{"compound": "Li3AsSSe3", "space_group": "Cc", "method": "PBEsol", "volume per atom [Å³ per atom]": 18}
{"compound": "Cd6TiO8", "space_group": "Fm-3m", "system": "at 6 GPa", "method": "HSE06", "calculated band gap E_g [eV]": 1.8}
{"compound": "Ca2PtO4", "space_group": "Cmmm", "method": "WC", "remark": "doubtful: it includes the strain energy of another functional's geometry", "formation enthalpy [eV atom⁻¹]": -2.1}
{"compound": "Na2PtS2", "space_group": "Immm", "method": "SCAN", "hole eff. mass (directional harmonic avg.) [mₑ]": 1.124}
{"compound": "InTlF6", "space_group": "R-3", "method": "LDA", "remark": "doubtful: it relaxed to a cell whose proportions differ from the given one's by over 8%", "formation enthalpy [eV atom⁻¹]": -2.4}
{"compound": "Ti2Fe3Al", "space_group": "P4/mmm", "system": "+3% uniaxial strain along [001], other dimensions held", "method": "rMS-RPBEl", "D(E) averaged from about 0.2 eV below to about 0.2 eV above E_F [states/eV per atom]": 0.724, "ΔE vs. the undeformed cell [meV/atom]": 10.50, "applied uniaxial stress (σ > 0 for tension) [GPa]": 10.01}
{"compound": "Cd4Mg3S6Se", "space_group": "R3m", "method": "PET-OMat-S+D3(BJ) (machine-learned potential)", "remark": "without LO-TO splitting", "highest phonon wavenumber at q = 0 (without LO–TO splitting) [1/cm]": 378}
{"compound": "WMoIrRh", "space_group": "Pmmm", "method": "PET-OMat-S (machine-learned potential)", "VRH shear modulus G [GPa]": 155.2, "E_VRH [GPa]": 396.6, "Poisson's ratio ν_H in the Hill approximation": 0.278, "longitudinal sound velocity v_l (polycrystalline) [km/s]": 5.622, "S-wave velocity of the polycrystalline material [km/s]": 3.118, "elastic Debye temperature θ_D [K]": 419.8}
{"compound": "MoCr2AlC2", "space_group": "P6_3/mmc", "method": "r²SCAN", "S-wave velocity of the polycrystalline material [km/s]": 4.313, "elastic Debye temperature θ_D [K]": 629.3}
{"compound": "C16H10ZnN4O2", "space_group": "P-1", "method": "HSE06+D3", "mass per unit volume [g cm⁻³]": 1.788, "average nearest-neighbor distance [Å]": 1.195, "a-axis lattice constant [Å]": 3.866, "cell length b [Å]": 8.418, "length of lattice vector c [Å]": 10.43, "average of the 2 shortest interatomic distances from the Zn site [Å]": 1.943}
{"compound": "VS", "space_group": "Pnma", "system": "-0.8% biaxial strain in the (010) plane", "method": "r²SCAN", "volume per atom [Å³ per atom]": 13, "expt.": "unstrained VS (Pnma): volume 14.11 Å³/atom (diffraction)"}
{"compound": "La2NiAlO6", "space_group": "R-3", "method": "MACE-MPA-0 (machine-learned potential)", "volume per atom [Å³ per atom]": 12}
{"compound": "WRu6Al5", "space_group": "Cmmm", "method": "r2SCAN+SOC", "volume per atom [Å³ per atom]": 14}
{"compound": "SrPt2GaAl", "space_group": "I-4m2", "method": "MACE-MPA-0 (machine-learned potential)", "remark": "without LO-TO splitting", "highest phonon wavenumber at q = 0 (without LO–TO splitting) [1/cm]": 241}
{"compound": "TaNb2MoW12", "space_group": "Fmmm", "system": "at 4 GPa", "method": "BEEF-vdW", "D(E) averaged from about 0.4 eV below to about 0.4 eV above E_F [states/eV per atom]": 0.431}
{"compound": "TaW4Cr4", "space_group": "I4/mmm", "system": "at 6 GPa", "method": "r2SCAN+rVV10", "volume per atom [Å³ per atom]": 14}